Calculated properties

[HSE06] stannic sulfide (I4̄2d): calculated smallest valence-to-conduction band separation at the same k-point = 2.79 eV, calculated band gap with SOC = 2.78 eV; vs measured: SnS2 (CdI2 type, P-3m1): band gap 2.21 eV (single crystal, 300 K, indirect, allowed transitions, optical absorption); SnS2 (P-3m1): smallest direct gap 2.88 eV (optical measurement)
[r2SCAN] (010)-oriented double perovskite lanthanum zinc titanate surface (remark: with the H2O split): H₂O adsorption energy = -1.82 eV
[r2SCAN] Mn-Ni-Al compound MnNi₄Al₃ (R3̄m), (011̄8) surface plane: E_surf = 1.81 J/m²
[r2SCAN with spin-orbit coupling] indium tungsten oxide (In₆WO₁₂) (R3̄): proportion of Rashba-type spin texture at the CB edge calculated with r²SCAN = 0.00 %, ΔE_valley (VBM, r2SCAN) = 0.000 meV
[HSE06] Bi2Ti4O11 (C2/c), carriers: electrons: smallest HSE06 direct gap between the first and second conduction bands near the band edge = 0.00 eV, smallest vertical energy difference, up to 5 eV, between the electron band and the next band near the conduction band edge in HSE06 = 0.00 eV
[r2SCAN] palladium gold boride (Pd₄AuB) (C2/c), (100) surface plane: E_surf = 1.41 J/m²
[derived from r2SCAN, and from the RPA on the lowest face (on RPBE's orbitals, with r2SCAN's relaxation)] YZrNi8B2 (P6/mmm): shear modulus–atomic spacing product normalised to the RPA surface energy γ_RPA = 8.7
[r2SCAN] rocksalt calcium monoselenide: ρ = 3.79 g/cm3, formation energy ΔE_cp relative to the most competing phases = -388 meV per atom, cohesive energy E_c = 4.64 eV/atom; vs measured: density 3.8 g/cm³, cohesive energy 191 kcal/mol (298 K)
[HSE06] cesium magnesium bromide (Cs₄MgBr₆) (R3̄c): calculated smallest valence-to-conduction band separation at the same k-point = 5.21 eV
[HSE06] Ag₂HgGeTe₂S₂ (Fmm2): calculated band-gap energy = 0.40 eV
[r2SCAN] calcium scandium sulfide (CaSc₂S₄) (Pnma): vertical energy gap from the conduction band edge to the next band up = 0.44 eV, minimum VB1–VB2 splitting over states near the VBM = 0.12 eV, smallest principal effective mass of holes = 0.39 m0, hole effective mass in the heaviest direction = 2.36 m0, magnitude of the exchange splitting of the valence band edge = 0.00 eV, VB1–VB2 splitting at the VBM = 0.22 eV
[r2SCAN+rVV10] ScIn (P4/mmm), (100) surface: electron work function = 4.12 eV
[OFR2] titanium aluminum nitride (Ti₂AlN) (P6₃/mmc), C in an interstitial position: interstitial carbon binding energy = -1.06 eV, excess volume of the cell with one added C atom over the pristine cell = 5.6 Å^3, change in total cell magnetisation on addition of one carbon atom = 0.00 Bohr magnetons
[r2SCAN] Lu₁₆V₁₅O₆₀(AsO₄) (I4̄m2): net magnetization = 0.00 μB/atom
[PBE0] scandium gallium oxide (ScGaO₃) (C2/m): E_form = -2.87 eV/atom
[G0W0 from r2SCAN (with r2SCAN's spin-orbit coupling added)] calcium lanthanum telluride (CaLa₂Te₄) (I4̄2d): calculated lowest direct energy gap at the G0W0 level including spin–orbit interaction = 1.97 eV, calculated offset of the smallest direct gap above the band gap in G0W0 with SOC = 0.00 eV
[r2SCAN] barium hafnium oxide (Ba₂Hf₃O₈) (C2/m), Cu in an interstitial position (remark: may include the filling of a band): interstitial copper binding energy = -3.52 eV
[an optimally tuned hybrid with spin-orbit coupling] chalcopyrite cadmium germanium diphosphide (I4̄2d): calculated band-gap energy = 1.58 eV; vs measured: band gap 1.8 eV
[r2SCAN] ZnPdF6 (R-3): calculated band-gap energy = 2.15 eV
[r2SCAN] Ti4NiBi2 (I4/mcm), (110) surface, no spin: E_surf = 0.85 J/m²
[r2SCAN] Na5TbMo4O16 (I41/a): bulk modulus B = 56 GPa
[r2SCAN] Ag₂HfTeO₆ (R3): optical dielectric constant calculated with r2SCAN = 4.43
[r2SCAN] RbK2SmV2O8 (P-3m1): E_form = -2.78 eV/atom
[r2SCAN] Ta44PdB90 (C2/m) (remark: with spin-orbit coupling): formation energy ΔE_cp relative to the most competing phases = 81 meV per atom